[DFT-r2SCAN] FePdNi6 [P-6m2]: DOS within ~0.4 eV of EF = 1.043 states/eV per atom, spin polarization around the Fermi energy = -70.93 %, largest on-site spin moment = 3.161 μB
[DFT-r2SCAN] α-lithium iridate [No. 12], bismuth substituting for iridium, 1 of 6 replaced: calculated largest eigenvalue gap in the neighborhood of the Fermi level = 1.278 eV, calculated ε(lowest unoccupied) − ε(highest occupied) = 0.338 eV [experiment: undoped Li2IrO3 (C2/m): band gap 0.34 eV (optical conductivity onset)]
[DFT-r2SCAN] TiCuSb [I4/mmm], (001) surface, 13.4 Å film: average nearest-neighbor distance = 2.726 angstrom, slab thickness between the outermost nuclei = 11.04 angstrom, min. internuclear distance = 2.703 angstrom
[DFT-r2SCAN] Cs2TaBr2I4 [C2/m], (110) facet, 6.4 Å film (remark: doubtful: it includes the strain energy of another functional's geometry): surface formation energy = 0.1 J/m²
[r²SCAN+rVV10] orthorhombic palladium disulfide [Pbca], 2D slab, 2 layers: average nearest-neighbor distance = 2.164 angstrom, vertical distance between the top and bottom atoms = 5.050 angstrom, mean interlayer distance = 3.760 angstrom
[DFT-PBEsol] Be3ZnSeTe3 [Pmm2]: average volume per atom = 22 Å^3/atom
[DFT-HSE06] Si8Ge3Sn5 [P1], neutral Si vacancy (site 6 of 8), 32-atom cell: calculated ε(lowest unoccupied) − ε(highest occupied) = 0.000 eV
[DFT-HSE06] YScO2 [R-3m], vanadium incorporated on the Sc sublattice, 1 in 7 (remark: doubtful: the moment doesn't fit the electron count, so bands are partly filled on this k-mesh): calculated ε(lowest unoccupied) − ε(highest occupied) = 0.000 eV, net spin magnetic moment per cell = 1.75 μB, largest on-site spin moment = 1.804 μB
[DFT-HSE06] Y2ZrIr3 [P6_3/mmc], (10-10) facet, 14.6 Å film: work function φ = 3.4 eV
[r²SCAN+D3(BJ)+SOC] NbRuGe [P-6m2], (11-20) facet, 10.6 Å film: work function φ = 4.4 eV
[HISS] NaBTiO4 [I-4]: calculated minimum direct band gap = 6.822 eV
[DFT-HSE06] Cd3ZnSTe3 [R3m], (11-20) facet, 6.6 Å film: calculated band-gap energy = 2.3 eV